LiUO2(BO3) (P21/c): theory against experiment

Volume. Calculations give 12.63 Å³/atom with r²SCAN and 12.41 Å³/atom with r2SCAN+rVV10. Experiment gives 12.58 Å³/atom (diffraction).